When the (110) surface of MnCu3Al4 (P4/mmm) (6.2 Å film) is calculated with DFT (PBEsol), the mean density of states in a window of roughly ±0.2 eV centred on EF is 0.350 states/eV per atom, the spin polarization near the Fermi level is -23.01 % and the highest spin magnetic moment among all atomic sites is 2.854 μ_B.
When rhombohedral SnSSe (No. 160) is calculated with GW (G0W0@PBEsol), the calculated largest eigenvalue gap in the neighborhood of the Fermi level is 1.199 eV and the calculated E_LUMO − E_HOMO is 1.199 eV. When SnSSe (alloy, P-3m1) is measured, the band gap is 1.59 eV (nanostructure, diffuse reflectance).
When the (010) surface of Ti2N2O (Cmc21) (12.0 Å film) is calculated with N12-SX, the calculated VBM–CBM gap is 3.21 eV.
When orthorhombic ordered Zr0.75Ti0.25O2 (No. 71) is calculated with DFT (PBEsol), the mass density is 5.129 g/cm^3, the mean NN distance is 2.016 Å, the lattice parameter a is 6.345 Å, the lattice constant b is 6.771 Å, the lattice constant c is 6.776 Å and the average distance from Zr to its 6 nearest neighbors is 2.092 Å.
When a (101)-oriented tetragonal RhLaAsF surface (No. 129) (film thickness 10.9 Å) is calculated with HISS, the calculated VBM–CBM gap is 0.00 eV.
We ran DFT (PBEsol) on the v_P[0] defect (site 6 of 7) in trigonal ordered GaP0.875As0.125 (No. 156) (48 atoms per supercell, pure elements as reference) (remark: doubtful) and found that its formation energy E_f is 3.40 eV.
When rhombohedral B7P3As2Sb2 (No. 160) is calculated with TASK, the calculated largest eigenvalue gap in the neighborhood of the Fermi level is 0.360 eV and the calculated E_LUMO − E_HOMO is 0.360 eV.
When a (110)-oriented monoclinic InAgBaP2 surface (No. 12) (film thickness 8.1 Å) is calculated with r2SCAN meta-GGA, the valence band maximum below the vacuum level is 3.48 eV.
We ran DFT (PBEsol) on the Ag_Ni defect in monoclinic NiPt2Co3Fe2 (No. 5) (1/4 substitution) and found that its substitutional energy is 1.14 eV.
When hexagonal Cr3Hf3As2P (No. 174) is calculated with r2SCAN meta-GGA, the mass density is 10.76 g/cm^3, the mean NN distance is 2.521 Å, the lattice parameter a is 6.726 Å, the lattice constant c is 3.436 Å, the average distance from P to its 6 nearest neighbors is 2.572 Å and the average distance from As to its 6 nearest neighbors is 2.536 Å.
We ran HISS on a (100)-oriented monoclinic AgYS2 surface (No. 5) (film thickness 10.0 Å) and found that its calculated minimum direct band gap is 3.228 eV.
We ran DFT (PBEsol) on rhombohedral RhPdSe3 (No. 148) and found that its elastic constant C33 is 121.3 GPa, its elastic constant C44 is 26.28 GPa, its νH is 0.395, its polycrystalline P-wave velocity is 4.465 km/s, its S-wave velocity of the polycrystalline material is 1.858 km/s and its elastic Debye temperature θD is 233.6 K.
We ran r2SCAN meta-GGA on the Ru_Ta[0] defect (14-fold site) in tetragonal Ru2WTa3 (No. 123) (24 atoms/cell) and found that its mean density of states in a window of roughly ±0.4 eV centred on EF is 0.702 states/eV per atom.
We ran HSE06 hybrid DFT on rhombohedral Nb2O3 (No. 148) and found that its lattice parameter a is 8.030 Å, its lattice constant c is 14.46 Å, its mass density is 5.770 g/cm^3, its mean NN distance is 2.009 Å and its average distance from Nb to its 5 nearest neighbors is 2.106 Å.
When a (101)-oriented tetragonal Ga3VNb4 surface (No. 140) (film thickness 4.4 Å) is calculated with HSE06 hybrid DFT, the calculated VBM–CBM gap is 0.00 eV.
We ran HISS on Bi substituting for S (site 3 of 4) in HfZr2TaS8 (C2/m) (1 in 16) and found that its mean density of states in a window of roughly ±0.4 eV centred on EF is 0.256 states/eV per atom.